First-principles data

PbGeO3 (R3c), neutral Pb vacancy, 30-atom cell
functional: PBE
mean radial displacement of the defect's first coordination shell (positive outward): 0.044 Å
max. displacement of host atoms: 0.739 Å

β-Ga$_2$O$_3$
functional: PBE+D3(BJ)
calculated maximum gap around the Fermi energy: 1.997 eV
calculated energy of the lowest unoccupied state relative to the highest occupied state: 1.997 eV
experiment: band gap 4.9 eV (monoclinic)

W3GeSi5 (Fmm2)
functional: MACE-MPA-0 (machine-learned potential)
remark: without LO-TO splitting
highest Γ-point phonon frequency: 394 cm⁻¹

alpha-Sr2VO4 (I4/mmm), (001) surface, 12.6 Å film
functional: r2SCAN
average nearest-neighbor distance ⟨d$_{NN}$⟩: 2.115 Å
geometric slab thickness excluding atomic radii: 10.32 Å
min. internuclear distance: 1.900 Å

NaGeN (P63mc)
functional: PBE
mean atomic volume: 14.6 Å³/atom

L12 Fe$_3$Ni
functional: r2SCAN
remark: doubtful
mixing energy relative to Ni and Fe in the Fm$\bar{3}$m structure: -544.9 meV atom⁻¹

FeNi$_2$Zn (Pmmm, orthorhombic), (110) facet, t$_{film}$ = 6.1 Å
functional: PBEsol
calculated VBM–CBM gap: 0.00 eV

Ta$_3$TiSi$_4$ (Fmmm, orthorhombic)
functional: PW91
mean atomic volume: 15.7 Å³/atom

NbC (F$\bar{4}$3m, cubic), (110) facet, t$_{film}$ = 5.1 Å
functional: LDA
work function Φ: 4.28 eV
experiment: NbC (Fm-3m): work function 4.1 eV

BaHCl, (100) surface slab, around 9 angstroms thick, outermost barium swapped out for calcium
functional: HSE06@PBE
electron affinity: 1.54 eV

NaLiTaNbO$_6$ (R3, rhombohedral)
functional: PBE
ΔE$_{mix}$ vs. R3 NaLiNb$_2$O$_6$ and R3 NaLiTa$_2$O$_6$: -0.038 meV atom⁻¹

Hf$_2$TiN$_3$ (Immm, orthorhombic), (001) facet, t$_{film}$ = 9.4 Å
functional: PBEsol
surface energy γ: 3.08 J/m^2